{"compound": "InGa2Al3N6", "space_group": "Cm", "method": "DFT-LDA", "mean atomic volume [Å3/atom]": 11.3}
{"compound": "K4Li2AsP", "space_group": "Amm2", "method": "r²SCAN", "mean atomic volume [Å3/atom]": 29.4}
{"compound": "HfSnTe2Se2", "space_group": "C2", "method": "r²SCAN", "mean atomic volume [Å3/atom]": 36.8}
{"compound": "Pb2TeS", "space_group": "P4/mmm", "method": "GGA-PBE", "mean atomic volume [Å3/atom]": 31.6}
{"compound": "zinc-blende SiGe", "space_group": "F-43m", "method": "SevenNet-l3i5 (machine-learned potential)", "mean atomic volume [Å3/atom]": 21.9}
{"compound": "TiN", "space_group": "Immm", "method": "GGA-PBEsol", "mean atomic volume [Å3/atom]": 9.3, "observed": "TiN (Fm-3m): volume = 9.51 Å³/atom (diffraction)"}
{"compound": "TaWMo2", "space_group": "Fm-3m", "method": "PET-OMAD-S (machine-learned potential)", "mean atomic volume [Å3/atom]": 15.9}
{"compound": "Ta2MoCo", "space_group": "Fm-3m", "method": "MACE-MPA-0 (machine-learned potential)", "mean atomic volume [Å3/atom]": 15.5}
{"compound": "Zn3SeTe2", "space_group": "P3m1", "method": "PET-MAD-S 1.6 (machine-learned potential)", "mean atomic volume [Å3/atom]": 26.6}
{"compound": "rhombohedral KNbO3", "space_group": "R3m", "method": "GGA-PBEsol", "mean atomic volume [Å3/atom]": 12.8, "observed": "KNbO3 (P4mm): volume = 12.98 Å³/atom (diffraction)"}
{"compound": "AuI", "space_group": "P42/ncm", "method": "PBE+D3(BJ)", "mean atomic volume [Å3/atom]": 31.6, "observed": "volume = 32.48 Å³/atom (diffraction)"}
{"compound": "tetradymite-type Sb2SeTe2", "space_group": "R-3m", "method": "PBE+D3(BJ)", "mean atomic volume [Å3/atom]": 29.5, "observed": "volume = 30.32 Å³/atom (302 K, diffraction)"}